Computed values

Crystal & Symmetry & System & Method & Atomic volume [Å^3/atom] & experiment \\
\hline
MgCd2Se3 (magnesium cadmium selenide) & Cmc21 & - & WC & 27 & - \\
Ge1 Sb1 Se3 & R-3 & - & PET-OMat-S+D3(BJ) (machine-learned potential) & 26 & - \\
BaIBr & F-43m & - & r2SCAN+D3(BJ) & 43 & - \\
CsBaBr3 (cesium barium bromide) & Pnma & - & DFT (PBEsol) & 40 & - \\
TlBiS2 (thallium bismuth sulfide) & R-3m & - & DFT (r2SCAN) & 27 & volume 26.59 Å³/atom (295 K, diffraction) \\
Mg2Pd2Sn intermetallic & Immm & - & DFT (r2SCAN) & 19 & - \\
Mg3WN3 (magnesium tungsten nitride) & Cmcm & - & DFT (r2SCAN) & 11 & - \\
W3SiGe5 & C2 & - & DFT (PBEsol) & 15 & - \\
GaNbO4 (gallium niobium oxide) & F-43m & +0.75% axial strain in the [110] direction & DFT (PBEsol) & 25 & unstrained GaNbO4 (C2): volume 12.59 Å³/atom (diffraction) \\
Co2HfSi2 & I4/mmm & +1.5% biaxial strain in the (100) plane & DFT (PBEsol) & 13 & - \\
Se2 Si1 & P6322 & - & DFT (PBEsol) & 33 & Se2 Si1 (Ibam): volume 28.28 Å³/atom (diffraction) \\
Ti2MoIr & Fm-3m & - & DFT (r2SCAN) & 15 & - \\